| crystal | space group | theory | remark | calculated band gap [eV] | lab value |
|---|---|---|---|---|---|
| hexagonal Al3ErN4O3SiSr | P63mc, #186 | r2SCANh | 4f levels left out | 3.65 | - |
| monoclinic Nb5S2Se2 | C2/m, #12 | r²SCAN | - | 0.00 | - |
| rhombohedral ordered In1.5Ga0.5O3 | R-3, #148 | an optimally tuned hybrid with spin-orbit coupling | - | 3.60 | - |
| triclinic AsIn3Se6 | P-1, #2 | r2SCAN+rVV10 | - | 1.04 | - |
| HgBeSe2 | I-42d | HSE06 | - | 1.90 | - |
| BaHgSnS4 | Ama2 | HSE06 | - | 2.93 | band gap 2.77 eV (powder) |
| orthorhombic Ga2SrTe4 | Cccm, #66 | G0W0 with spin-orbit coupling | - | 1.23 | Ga2SrTe4 (I4/mcm): band gap 0.93 eV (powder, 295 K, diffuse reflectance) |
| monoclinic Sn3SrTe4 | Pm, #6 | r2SCAN+rVV10 | - | 0.41 | - |